Computed values

r²SCAN gives CdF6Ir (space group R-3, no. 148) (remark: without LO-TO splitting) a maximum zone-center phonon frequency (no LO-TO splitting) of 627 cm⁻¹. PBEsol gives As2GaIn5P4 (space group P1, no. 1) a ΔHf of -0.22 eV atom⁻¹. LDA gives MgAg2SnSe4 (space group P-42m) an electronic density of states near the Fermi level (within about 0.2 eV) of 0.121 states/eV per atom. r²SCAN predicts that Al4Mo2Y (space group I4/mmm, no. 139) has a ΔHf of -0.43 eV atom⁻¹. HSE06 predicts that FeGa (space group P6/mmm, no. 191) (remark: without LO-TO splitting) has a maximum zone-center phonon frequency (no LO-TO splitting) of 314 cm⁻¹. LDA predicts that BN (boron nitride) (space group P63/mmc, no. 194) (starting model isostructural with NiAs) has an atomic volume of 5.2 Å³/atom. Experimentally, BN (F-43m) has a volume of 5.91 Å³/atom (diffraction). PBEsol gives HfInLiPt (space group F-43m, no. 216) a hole eff. mass (directional harmonic avg.) of 0.573 m₀, a Hill shear modulus of 72.62 GPa, a modulus of elasticity (Hill average) of 185.4 GPa, an elastic stiffness c11 of 194.1 GPa and an elastic stiffness c12 of 110.5 GPa. MACE-MPA-0 (machine-learned potential) gives CoSn4 (space group Ccce, no. 68) an atomic volume of 22.6 Å³/atom. PET-OMAD-S (machine-learned potential) gives Ag2Au3In (space group P-6m2, no. 187) (sheared by +2.25% between the [11-20] and [0001] axes) (remark: without LO-TO splitting) a maximum zone-center phonon frequency (no LO-TO splitting) of 169 cm⁻¹. rev-vdW-DF2 gives Ge2SnTe2S2 (space group Cm) a calculated VBM–CBM gap of 0.00 eV. HSE06@PBE gives ZnSiN2 (zinc silicon nitride) (space group R-3m, no. 166) (at 6 GPa) a calculated direct band gap of 4.442 eV. HSEsol gives CuAl2-type iron digermanide ((110) biaxial strain, ε = +0.8%) a net magnetization of 0.69 μB/atom. PBEsol predicts that KLi3O2 (space group Pn-3m) has an average high-frequency dielectric constant of 3.329, an orientationally averaged refractive index in the long-wavelength limit of 1.824 and a refractive index difference ne − no of 0.000. vdW-DF3-opt2 predicts that CaBi2O4 (space group R-3m) has a hole eff. mass (directional harmonic avg.) of 1.603 m₀. PBEsol predicts that CaINSr (space group R3m, no. 160) has a Hill shear modulus of 30.73 GPa, a modulus of elasticity (Hill average) of 76.71 GPa, an elastic stiffness c11 of 99.93 GPa, an elastic stiffness c12 of 34.24 GPa and an elastic stiffness c13 of 24.62 GPa. HISS predicts that AsO6SnTa (space group P312, no. 149) has a calculated VBM–CBM gap of 3.24 eV. PBEsol predicts that S2Se4W2Zr (space group C2, no. 5) (remark: doubtful: it includes the strain energy of another functional's geometry) has a ΔHf of -0.73 eV atom⁻¹. r²SCAN gives Al2GaInN4 (space group P-42m, no. 111) (at 5 GPa) an atomic volume of 11.5 Å³/atom. PBEsol gives AsNa2PS4 (space group P1, no. 1) an average high-frequency dielectric constant of 5.770 and an orientationally averaged refractive index in the long-wavelength limit of 2.402. PET-OMAD-S (machine-learned potential) predicts that Cu5Rh (space group R32, no. 155) has an atomic volume of 11.8 Å³/atom. PBEsol gives YCoF6 (space group R-3) a lowest optical-branch frequency at the BZ center (negative for an imaginary mode) of 44.85 cm⁻¹. HSE06 predicts that Sc2O2S (scandium oxysulfide) (space group P-3m1, no. 164) (uniaxial [0001] strain of -4.5%) has a calculated direct band gap of 4.088 eV. rVV10 predicts that Br2HgI2Pb (space group C2/m, no. 12) has a lowest optical-branch frequency at the BZ center (negative for an imaginary mode) of 21.37 cm⁻¹. r2SCAN+D4 predicts that coesite (silica) (under biaxial strain of +1% in the (010) plane, other dimensions fixed) has an average high-frequency dielectric constant of 2.524 and an orientationally averaged refractive index in the long-wavelength limit of 1.589. As measured, unstrained SiO2 (amorphous) has an electronic permittivity of 2.13. As measured, unstrained SiO2 (coesite, monoclinic, C2/c) has a refractive index of 1.599 (at 589 nm).